Computed values

In experiments on TaCuS3 (Pnma), the band gap is 1.24 eV (photoluminescence). According to LDA, orthorhombic TaCuS3 (space group Amm2) has a calculated bandgap of 0.00 eV.
At the TPSS level, monoclinic NbTaSb2O10 (space group Pm) (+2.4% biaxial strain in the (001) plane) shows a calculated smallest direct gap of 1.215 eV.
At the PET-OMat-S (machine-learned potential) level, tetragonal TiRb3F6 (space group I4/mmm) shows a volume of 21.2 A^3/atom.
As measured, Zn2MgO3 (alloy, P63mc) has a band gap of 3.99 eV (film, optical transmission). According to GGA-PBEsol, trigonal Zn2MgO3 (space group P3m1) (P3m1 order with 17% unlike pairs) has a calculated smallest direct gap of 1.151 eV.
In experiments on Na (Im-3m), the volume is 37.71 Å³/atom (5 K, diffraction). According to rSCAN, cubic Na (space group Im-3m) has a volume of 38.4 A^3/atom.
At the PBE+D3(BJ) level, CuPt-ordered GaInAs2 (+2% biaxial strain in the (0001) plane) (remark: without LO-TO splitting) shows a highest-frequency Γ mode without LO–TO splitting of 246 cm⁻¹.
According to HSE, monoclinic Al2ScBN4 (space group Pm) has a calculated smallest direct gap of 4.446 eV.
According to rigid-ion Morse (force field), t-ZrO2 (-3.6% biaxial strain in the (001) plane, other dimensions held) (remark: doubtful) has a lowest zone-center optical phonon frequency (negative if imaginary) of 529.6 cm⁻¹.
Measurements on unstrained Fe3LaB4O12 (R32) find a = 9.592, c = 7.597 Å (diffraction). According to r²SCAN, huntite-type Fe3LaB4O12 (-0.75% biaxial strain in the (0001) plane) (remark: not the ground state) has a lattice parameter along the a axis of 9.576 Å, a lattice parameter c of 7.702 Å, a density ρ of 4.412 g/cm^3, an average nearest-neighbor distance of 1.513 Å, a minimum distance from B to its nearest neighbors of 1.367 Å and a distance from boron to the furthest atom in its first coordination sphere of 1.381 Å.
According to GGA-PBE, Ge3Sn2C3 (space group P3m1) (at 6 GPa) has a calculated bandgap of 0.00 eV.
At the vdW-DF-cx level, hexagonal AuCaAs (space group P63/mmc) shows a calculated bandgap of 0.00 eV.
At the PET-OMat-S (machine-learned potential) level, tetragonal Ni2Co3Si10 (space group I4/mmm) shows a volume of 12.9 A^3/atom.